First-principles data

| Compound | Symmetry | System | Theory | Remark | Highest zone-center phonon frequency [cm-1] | observed |
|---|---|---|---|---|---|---|
| InAl3P3Bi | P3m1 | at 4.5 GPa | PET-MAD-S 1.6 (machine-learned potential) | without LO-TO splitting | 475 | - |
| SiGe | P6_3mc | - | DFT-PBEsol | without LO-TO splitting | 406 | Si0.5Ge0.5 (diamond-type random alloy, Fd-3m): highest zone-centre phonon = 490 cm⁻¹ (film, 300 K, Raman scattering) |
| La2W4SiGe3C2 | I4mm | +0.8% uniaxial strain along [110] | DFT-PBEsol | without LO-TO splitting | 745 | - |
| B2 AuMg | Pm-3m | +2.25% biaxial strain in the (001) plane, other dimensions held | HSE12+SOC | without LO-TO splitting | 182 | - |
| HfV2PtS8 | C2/m | on the lattice of HfSn2PtS8 | SevenNet-0 (machine-learned potential) | without LO-TO splitting | 299 | - |
| Sn3TeS2Se3 | P3m1 | - | r²SCAN+D3(BJ) | without LO-TO splitting | 323 | - |
| Cd3ZnSe4 | R3m | at 2 GPa | DFT-HSE06 | without LO-TO splitting | 231 | - |
| MoAu8 | I4/mmm | - | DFT-r2SCAN | without LO-TO splitting | 160 | - |
| CdZn4O5 | R3m | - | DFT-PBEsol | without LO-TO splitting | 568 | - |
| Ti2TaVC4 | R-3m | - | DFT-PBEsol | without LO-TO splitting | 734 | - |
| Ag2Sc2S3Se | C2 | +2% biaxial strain in the (001) plane, other dimensions held | DFT-PBEsol | without LO-TO splitting | 331 | - |
| rhombohedral Al4C3 | - | +2% biaxial strain in the (10-10) plane | DFT-PBEsol | without LO-TO splitting | 808 | Al4C3 (R-3m): highest zone-centre phonon = 864 cm⁻¹ (the highest of six Raman-active modes, at room temperature, by Raman spectroscopy, on a powder) |